Computed values

1. ScInGe (Cmcm): r2SCAN elastic modulus c44 27.2 GPa, elastic modulus c55 29.0 GPa, elastic modulus c66 48.5 GPa
2. Eu2MgO6Re (P2_1/c): r2SCAN 2p orbital population per O atom (occupied states) 5.0, oxygen 2p band centre (filled states only, Fermi level at zero) -4.72 eV
3. Co2Y3Zn9 (Immm): r2SCAN NN Zn–Zn separation 2.49 angstrom, first-neighbor distance r(Co–Zn) 2.51 angstrom, first-neighbor distance r(Y–Zn) 2.95 angstrom, first-neighbor distance r(Y–Co) 2.97 angstrom
4. AsCuHf2 (P2_1/m): r2SCAN absorption cross section per unit volume of a small sphere in water from 400 to 700 nm 13 μm²/μm³, absorption cross section per unit volume of a small sphere in water from 700 to 1350 nm 7.9 μm²/μm³
5. tetragonal ruthenium sesquisilicide: r2SCAN V/N 14 Å³ per atom [experimental value: volume = 13.47 Å³/atom (diffraction)]
6. GdNdS3 (Cmcm): r2SCAN Gd local moment (Nd 4f moments not included) 6.95 μ_B
7. CN3S3Sc8 (R-3m): r2SCAN mean Bader atomic volume of scandium 11.3 Å3, mean Bader atomic volume of carbon 17.0 Å3, mean Bader atomic volume of nitrogen 16.1 Å3, mean Bader atomic volume of sulfur 23.4 Å3
8. LaO6TaTi (Pna2_1): r2SCAN mean Bader atomic volume of lanthanum 17.8 Å3, mean Bader atomic volume of titanium 7.0 Å3, mean Bader atomic volume of tantalum 9.1 Å3, mean Bader atomic volume of oxygen 13.2 Å3
9. Cu4GeLa2Sn3 (P-4m2): r2SCAN 5d orbital population per La atom (occupied states) 2.3, lanthanum 5d band centre (filled states only, Fermi level at zero) -2.35 eV, 4f orbital population per La atom (occupied states) 0.2, lanthanum 4f band centre (filled states only, Fermi level at zero) -1.64 eV, 3d orbital population per Cu atom (occupied states) 9.7, copper 3d band centre (filled states only, Fermi level at zero) -3.30 eV
10. O14S2Te2Yb2Zn (P-1): r2SCAN sulfur electric field gradient (V_zz) -0.71 ×10²¹ V/m², EFG asymmetry parameter η at the S site 0.92, S quadrupolar coupling magnitude 1.20 MHz, highest zero-field quadrupole resonance frequency of the S nuclei 0.678 MHz
11. CeRu2Si2 (I4/mmm): r2SCAN real permittivity ε′ at 633 nm 6.1, imaginary part of the dielectric function at 633 nm 17
12. BaN2Si (Cmce): r2SCAN shifted to the HSE06 gap long-wavelength refractive index 2.16, high-frequency dielectric constant 4.67, refractive index at 589 nm 2.22, long-wavelength Δn 0.024, birefringence at a wavelength of 589 nm 0.028, V-number 26